Computed values

Task: estimate the PBEsol+D3(BJ) result for Ga₅Te₃S₂ (I4/mmm, no. 139) (at 4 gigapascals).
Answer: electronic density of states near the Fermi level (within about 0.2 eV) 0.329 states/eV per atom

Q: What does PBE give for tetragonal platinum monosulfide?
A: The volume is 19.2 Å³ per atom.
When PtS (P42/mmc) is measured, the volume is 18.36 Å³/atom (diffraction).

Q: What does PBE give for CdZnCl4 (I-4)?
A: The volume is 30.8 Å³ per atom.

Q: What does PBE give for LaFeBi (Pnma, no. 62)?
A: The formation energy is -0.26 eV per atom.